DFT results

With optB88-vdW, we obtain for Sc3C2 (space group P-3m1) a near-Fermi-level density of states (DOS, window half-width ≈ 0.2 eV) of 0.408 states/eV per atom. With HSE, we obtain for tungsten boride (WB₄) (space group Immm, no. 71) a near-Fermi-level density of states (DOS, window half-width ≈ 0.2 eV) of 0.063 states/eV per atom. Calculations on the Co-Zn-Cd-Sn compound Co₂Zn₂CdSn (space group Amm2, no. 38) (lattice parameters set to Co₂Zn₂SnGe values) with r2SCAN-L yield a near-Fermi-level density of states (DOS, window half-width ≈ 0.2 eV) of 0.503 states/eV per atom. Calculations on the Ru-Cu-Pd compound RuCu₆Pd₂ (space group Immm, no. 71) with GGA-PBEsol (remark: doubtful) yield a near-Fermi-level density of states (DOS, window half-width ≈ 0.2 eV) of 0.560 states/eV per atom. With GGA-PBEsol, we obtain for FeCo3Pt3 (space group R3m) a near-Fermi-level density of states (DOS, window half-width ≈ 0.2 eV) of 1.104 states/eV per atom, a spin polarisation near the Fermi level of -65.58 % and a highest spin moment of any atom of 2.702 μ_B. With LDA, we obtain for CuAl2-type FeGe₂ a near-Fermi-level density of states (DOS, window half-width ≈ 0.2 eV) of 0.639 states/eV per atom, a spin polarisation near the Fermi level of -40.76 % and a highest spin moment of any atom of 0.934 μ_B. In experiments on it, the ordered moment is 1.2 μB (for Fe). With LDA, we obtain for CrSi (space group Pm-3m) a near-Fermi-level density of states (DOS, window half-width ≈ 0.2 eV) of 1.267 states/eV per atom, a mean carrier speed at the Fermi energy of 3.415 10⁵ m/s, a spin polarisation near the Fermi level of -3.53 % and a highest spin moment of any atom of 0.504 μ_B. Calculations on Fe3In (space group P63/mmc) (spins parallel) with LDA (VWN) yield a near-Fermi-level density of states (DOS, window half-width ≈ 0.2 eV) of 0.717 states/eV per atom, a spin polarisation near the Fermi level of -15.11 % and a highest spin moment of any atom of 2.189 μ_B. With rev-vdW-DF2+U+SOC, we obtain for the Ba-Co-Zn compound BaCoZn₃ (space group Pm3̄m, no. 221) a near-Fermi-level density of states (DOS, window half-width ≈ 0.2 eV) of 0.502 states/eV per atom. Calculations on the Pd-Au-Cu compound PdAuCu₃ (space group C2/c, no. 15) ([010], [100] shear strain component = +4.5%) with SG4 yield a near-Fermi-level density of states (DOS, window half-width ≈ 0.2 eV) of 0.316 states/eV per atom. With GGA-PBEsol, we obtain for AuTi₄AsC₂ (space group P6̄m2, no. 187) (lattice parameters set to Ti₄AuAsN₂ values) a near-Fermi-level density of states (DOS, window half-width ≈ 0.2 eV) of 0.698 states/eV per atom. Calculations on Mg2Sc2Pt3 (space group R-3m) (+3% biaxial strain in the (0001) plane) with LDA yield a near-Fermi-level density of states (DOS, window half-width ≈ 0.2 eV) of 0.573 states/eV per atom.